Simulation summary

* YCrFeCoC (Pmmm): optPBE-vdW magnetic moment 0.36 Bohr magnetons per atom
* titanium iron silicide TiFeSi2 (Fm-3m), keeping the MnFeSi2 lattice: LDA (remark: doubtful: the run may have ended in a false, metastable or unconverged electronic or spin state) magnetic moment 0.00 Bohr magnetons per atom
* La2MnZnAs2S2 (P-4m2), (100) plane strained biaxially by +1%, remaining dimensions unchanged: MVS magnetic moment 0.00 Bohr magnetons per atom
* Ca2FeMoO6 (Fm-3m): r2SCAN+SOC magnetic moment 0.40 Bohr magnetons per atom [observed: Ca2FeMoO6 (P21/c): net moment = 0.36 μB/atom (give or take 0.1, with Fe on 4% of the Mo sites, at 5 K, by SQUID magnetometry, on a polycrystal)]
* manganese titanium bromide MnTiBr6 (R-3): r²SCAN magnetic moment 0.62 Bohr magnetons per atom
* platinum vanadium nickel germanide Pt2VNiGe2 (P-4m2): r²SCAN magnetic moment 0.47 Bohr magnetons per atom
* calcium plutonium oxide CaPuO4 (R-3m): MVS magnetic moment 0.33 Bohr magnetons per atom
* intermetallic Fe5Pt4Ni (P4/mmm), ε_[001] = -0.75%, uniaxial: GGA-PBEsol magnetic moment 1.61 Bohr magnetons per atom